Computed values

Within MACE-MPA-0 (machine-learned potential), Na2WO4 in Fd-3m (+1.6% biaxial strain in the (001) plane) is found to have a cell volume per atom of 15 Å³ per atom. In the lab, unstrained Na2WO4 (Fd-3m) shows a volume of 13.59 Å³/atom (298 K, diffraction).
Within PET-MAD-S 1.6+D3(BJ) (machine-learned potential), monoclinic ordered Sb2Se0.5Te2.5 in C2/m is found to have a K_0 of 30 GPa.
Within PET-OMat-S (machine-learned potential), orthorhombic Co2NiAgAl4 in Pmmm (ε_[100] = -0.5%, uniaxial) is found to have a cell volume per atom of 13 Å³ per atom.
monoclinic As4SeO in Pc (at 4 GPa) was studied in DFT (LDA), where its cell volume per atom equals 18 Å³ per atom.
Within TPSS, tetragonal ThSbTe in P4/nmm is found to have a calculated bandgap energy of 0.0 eV.
Within DFT-PBEsol, cubic CoTi in Pm-3m (remark: without LO-TO splitting) is found to have an ω_max(Γ) of 235 cm-1.
Within DFT-PBEsol, rock-salt AgCl in Fm-3m is found to have an electron effective mass of 0.25 m_e. Experiment gives AgCl (Fm-3m) an electron mass of 0.3988 m_e (cyclotron resonance).
Within DFT-PBEsol, hexagonal MnS in P6_3/mmc (remark: not the ground state; doubtful) is found to have a mean Fermi speed of 3.439 10⁵ m/s.
hexagonal ordered W0.5Mo0.5Se2 in P-6m2 ((0001) plane strained biaxially by -1.2%) was studied in GFN1-xTB (tight binding), where its E_strain equals 3.064 meV per atom and its avg. in-plane stress (+ = tension) equals -2.168 GPa.
Within DFT-r2SCAN, calcite-type GaBO3 in R-3c (-1.2% biaxial strain in the (0001) plane) is found to have an out-of-plane strain normal to (0001) of 0.963 %.
Hf in Fm-3m was studied in PET-OMat-S (machine-learned potential), where its longitudinal acoustic velocity (polycrystalline average) equals 3.264 km/s, its polycrystalline shear wave velocity equals 1.723 km/s and its Debye temperature derived from elastic moduli equals 203.4 K. When Hf (P63/mmc) is measured, the longitudinal speed of sound is 3.86 km/s (ultrasonic). When Hf (hcp, P63/mmc) is measured, the transverse speed of sound is 2000 m/s, or 2 km/s and the Debye temperature is 256 K.
tetragonal ordered AlP0.25Sb0.25As0.5 in I-4 ((001) plane strained biaxially by +0.8%) was studied in DFT-PBEsol, where its unit-cell parameter a equals 5.795 Å, its c lattice constant equals 11.38 Å, its density equals 3.567 g cm⁻³, its nearest-neighbor distance averaged over all atoms equals 2.453 Å, its shortest As–neighbor distance in the first coordination shell equals 2.458 Å and its maximum distance from As to its first-shell neighbors equals 2.495 Å.